According to PBEsol, GaY3Se4S2 [P1] has a calculated band gap of 1.44 eV.
According to r2SCAN, Al3Rh2 [P-3m1] has a crystal density of 6.236 g/cm³, an average nearest-neighbour interatomic distance of 2.500 angstrom, a length of lattice vector a of 4.160 angstrom, a unit-cell parameter c of 5.094 angstrom and a first-shell ⟨d⟩ at the Al site of 2.713 angstrom.
According to PBEsol, Ti4Rh4Sb3As [P-43m] has a mean atomic volume of 18.1 A^3/atom.
According to MACE-MPA-0 (machine-learned potential), RhTl2Cl2Br4 [C2/m] has a formation energy of -0.80 eV atom⁻¹.
According to SCAN+rVV10, ScNbO4 [P-4m2] has a formation energy of -3.36 eV atom⁻¹.
According to rev-vdW-DF2, Hf4PbSe8Te2 [P3m1] has a DOS within ~0.4 eV of EF of 0.233 states/eV per atom.
In the lab, unstrained Sn3Np (Pm-3m) shows a volume of 24.77 Å³/atom (diffraction). At the r2SCAN level, Sn3Np [P4/mmm] ((100) biaxial strain, ε = +1%) shows a mean atomic volume of 25.8 A^3/atom.
According to r2SCAN, TiIrO3 [R3c] has a net magnetization of 0.20 Bohr magnetons per atom.
At the LDA (VWN) level, Sc3ZrN4 [Pm-3m] shows a DOS within ~0.2 eV of EF of 0.146 states/eV per atom.
At the BEEF-vdW level, Sn2Te2Se [Cmc21] (uniaxially strained by -2.25% along [100]) shows a DOS within ~0.2 eV of EF of 0.474 states/eV per atom.
According to r2SCAN, Hg4PbMg2Te7 [R3m] has a mean atomic volume of 36.6 A^3/atom.
According to MN12-SX, C2N2S2 [P212121] (using the C2N2Se2 cell parameters) has a calculated band gap of 4.05 eV.
According to PBEsol, AlCuIrNb [P42/mmc] has a mean atomic volume of 14.5 A^3/atom.
At the MACE-MPA-0 (machine-learned potential) level, Zn3AsCl2Br [Pm] shows a lowest optical phonon frequency at Γ (imaginary shown as negative) of 37.58 cm⁻¹.
At the r2SCAN+SOC level, Ga3Pd4La2Si [P-4m2] shows a calculated band gap of 0.00 eV.
At the r2SCAN level, La2AsTe [P63/mmc] shows a C33 of 106.5 GPa, a C44 of 47.28 GPa, a Poisson's ratio from the Hill-averaged bulk and shear moduli of 0.267, a longitudinal wave velocity of the polycrystalline aggregate of 4.195 km s⁻¹, an isotropic aggregate VS of 2.365 km s⁻¹ and a θD from the mean sound velocity of 246.1 K.
According to PBEsol, VNbCu2O6 [R3] (-4.5% uniaxial deformation along [0001], cell otherwise fixed) has a total energy per atom referenced to zero strain of 14.81 meV atom⁻¹ and an axial stress under uniaxial loading (tensile positive) of -9.505 GPa.
According to r2SCAN, Mn4P3 [C2/m] (pressurized to 12 GPa) has a mean atomic volume of 11.6 A^3/atom.
At the PBEsol level, NiCo3 [P-6m2] ((0001) biaxial strain, ε = +1%) shows a mean atomic volume of 10.6 A^3/atom.
At the DD-PBE0 level, C12H10Cl2ZnN2O4 [P-1] (uniaxially strained by +3% along [100]) shows a calculated lowest direct band-gap energy E_dir of 5.614 eV.
At the r2SCAN level, Pt9Fe7 [I4/mmm] (remark: not the ground state) shows a calculated band gap of 0.00 eV.
At the PBEsol level, PbSiGe2 [Amm2] (uniaxially strained by -1.6% along [100]) shows a DOS within ~0.2 eV of EF of 0.104 states/eV per atom, a total energy per atom referenced to zero strain of 1.883 meV atom⁻¹ and an axial stress under uniaxial loading (tensile positive) of -1.223 GPa.
According to r2SCAN, VNb2Ta3As3P3 [C2] has a shortest As–X distance (X in the first shell) of 2.555 angstrom and a first-shell As bond distance (max.) of 2.624 angstrom.
According to r2SCAN+rVV10, BiInSe2 [R3m] (uniaxially strained by +1% along [1-100]) has a unit-cell parameter c of 23.34 angstrom, a crystal density of 6.821 g/cm³, an average nearest-neighbour interatomic distance of 2.960 angstrom, a shortest Se–X distance (X in the first shell) of 2.894 angstrom, a first-shell Se bond distance (max.) of 3.037 angstrom and a mean transverse strain ε_trans of -0.330 %.
At the sX-LDA level, BiLiBa [P63/mmc] (sheared by +3.6% between the [0001] and [1-100] axes) shows a calculated lowest direct band-gap energy E_dir of 0.736 eV.
According to r2SCAN+rVV10, Al2CuCoRu2Ti2 [P-4m2] (P-4m2 ordered phase, 67% dissimilar pairs) has a mean atomic volume of 13.2 A^3/atom.
According to r2SCAN+rVV10, HfPdCo [I4mm] has a net magnetization of 0.41 Bohr magnetons per atom.
According to HSE12s, CuUP2 [I4/mmm] ((001) biaxial strain, ε = +3%) has a DOS within ~0.2 eV of EF of 0.197 states/eV per atom, a spin polarization ratio near the Fermi energy of 24.75 % and a largest local magnetic moment (spin contribution) of 1.846 μB.
At the PBEsol level, Mg2Pd6B [Fm-3m] (+3% uniaxial strain along [110], other dimensions held) shows a DOS within ~0.2 eV of EF of 0.370 states/eV per atom, a total energy per atom referenced to zero strain of 8.848 meV atom⁻¹ and an axial stress under uniaxial loading (tensile positive) of 6.462 GPa.
According to r2SCAN, Al2In4NAs5 [P3m1] (pressurized to 4.5 GPa) has a length of lattice vector a of 4.002 angstrom, a unit-cell parameter c of 19.78 angstrom, a crystal density of 5.460 g/cm³, an average nearest-neighbour interatomic distance of 2.368 angstrom, a shortest Al–X distance (X in the first shell) of 1.847 angstrom and a first-shell Al bond distance (max.) of 2.432 angstrom.
At the r2SCAN level, MoZrHfO6 [Cm] shows a mean atomic volume of 11.2 A^3/atom.
According to PBE0, ordered Zr0.75Ti0.25O2 [Cmmm] has a calculated band gap of 5.06 eV.